When the (100) surface plane of Pb2HfRuO6 in I4/m (5.6 Å thick layer) is calculated with r2SCAN (remark: doubtful: the run may have ended in a false, metastable or unconverged electronic or spin state), the conduction band minimum below the vacuum level is 4.29 eV.
We ran HSE06+D3 on a 2D sheet of aluminium trichloride in R-3 (N = 4 layers) and found that its conduction band minimum below the vacuum level is 1.90 eV.
We ran HSE12s on the (100) surface plane of Co2Ge3O8 in C2/m (14.3 Å thick layer) and found that its conduction band minimum below the vacuum level is 2.11 eV.
When BiSeI (Pnma) is measured, the electron affinity is 4.1 eV (film, UPS ionisation energy minus the measured optical gap). We ran PBEsol on the (010) surface of BiSeI in Pnma (4.2 Å film) and found that its conduction band minimum below the vacuum level is 4.23 eV.
We ran SCAN on the (11-20) surface plane of YH2Cl in P6/mmm (15.2 Å thick layer) and found that its conduction band minimum below the vacuum level is 3.41 eV.
When the (110) surface of Zn2SeTe in I-42d (14.5 Å film) is calculated with SOGGA, the conduction band minimum below the vacuum level is 3.84 eV.
When the (100) surface plane of Ba2SnBi2 in Cmc2_1 (7.0 Å thick layer) is calculated with PBEsol (remark: doubtful), the conduction band minimum below the vacuum level is 2.93 eV.
We ran r²SCAN+rVV10 on the (010) surface plane of ordered In1.5Al0.5NAs in Cm (7.3 Å thick layer) and found that its conduction band minimum below the vacuum level is 4.55 eV.
When the (11-20) surface plane of Al4NP3 in R3m (9.2 Å thick layer) is calculated with HSE06, the conduction band minimum below the vacuum level is 4.20 eV.
We ran r2SCAN on the (11-20) surface plane of ordered Mg0.25Cd0.5Hg0.25Te in P3m1 (11.5 Å thick layer) and found that its conduction band minimum below the vacuum level is 3.92 eV.
We ran r²SCAN+rVV10 on a sheet of HfPt2S3Se3 in Cm (2 layers) (remark: doubtful) and found that its conduction band minimum below the vacuum level is 5.07 eV.
When the (101) surface plane of Cd2GeSe4 in I-42m (21.0 Å thick layer) is calculated with PBEsol, the conduction band minimum below the vacuum level is 4.51 eV.
We ran LDA on a 2D sheet of ScSbSe2Te in Cm (1 monolayer) (remark: doubtful) and found that its conduction band minimum below the vacuum level is 4.18 eV.
We ran PBEsol on the (11-20) surface of GaAl3AsSb3 in P3m1 (6.4 Å film) and found that its conduction band minimum below the vacuum level is 4.58 eV.
We ran r2SCAN on the (11-20) surface of BaV2F6 in P-31m (11.0 Å film) (remark: not the ground state) and found that its conduction band minimum below the vacuum level is 2.07 eV.
When the (001) surface plane of Sc2GeTe4 in P-1 (19.2 Å thick layer) is calculated with r2SCAN, the conduction band minimum below the vacuum level is 4.68 eV.
We ran HSE06 on the (010) surface plane of FeAsTe in P2_1/c (6.0 Å thick layer) and found that its conduction band minimum below the vacuum level is 4.51 eV.
We ran r2SCAN on the (010) surface of MgCdS2 in Cm (4.1 Å film) and found that its conduction band minimum below the vacuum level is 3.38 eV.
We ran r²SCAN+rVV10 on the (11-20) surface plane of KScSe2 in R-3m (3.9 Å thick layer) and found that its conduction band minimum below the vacuum level is 2.65 eV.
When the (001) surface plane of Na4UO5 in I4/m (4.6 Å thick layer) is calculated with TASK, the conduction band minimum below the vacuum level is 1.32 eV.
When a (010) surface slab of Tl4InI5 (around 10 Å in thickness) is calculated with N12, the conduction band minimum below the vacuum level is 2.67 eV.
When the (100) surface of HfGeO4 in P-421m (6.9 Å film) is calculated with LDA, the conduction band minimum below the vacuum level is 4.61 eV.
We ran r2SCAN on the (100) surface plane of Rb2MgCl2Br2 in I4/mmm (7.5 Å thick layer) and found that its conduction band minimum below the vacuum level is 1.48 eV.
We ran HSE12 on the (11-20) surface of MgSnF6 in R-3 (10.6 Å film) and found that its conduction band minimum below the vacuum level is 3.79 eV.
When the (100) surface of SrSnS2 in Pmn21 (10.4 Å film) is calculated with HSE12, the conduction band minimum below the vacuum level is 2.98 eV.
When the (100) surface plane of RbCl2 in I4/mmm (9.0 Å thick layer) is calculated with HSE06, the conduction band minimum below the vacuum level is 3.15 eV.
When the (001) surface plane of β-zinc molybdenum oxide (7.3 Å thick layer) is calculated with LDA, the conduction band minimum below the vacuum level is 5.58 eV.
When the (010) surface plane of Ba3NF3 in P2_1/m (8.0 Å thick layer) is calculated with PBEsol, the conduction band minimum below the vacuum level is 1.20 eV.
We ran r2SCAN on the (010) surface of PbSnSSe in P21/m (8.4 Å film) and found that its conduction band minimum below the vacuum level is 3.38 eV.
When the (100) surface plane of ordered Mg0.2Hg0.8S0.2Te0.8 in I-4m2 (9.1 Å thick layer) is calculated with HSE06, the conduction band minimum below the vacuum level is 4.31 eV.
We ran r2SCAN on a 2D sheet of ordered Sn0.5Ge0.5SSe in P2_1/m (1 monolayer) (remark: doubtful) and found that its conduction band minimum below the vacuum level is 5.74 eV.
We ran LDA on the (010) surface plane of BaLaAgS3 in P2_1/m (8.5 Å thick layer) and found that its conduction band minimum below the vacuum level is 3.17 eV.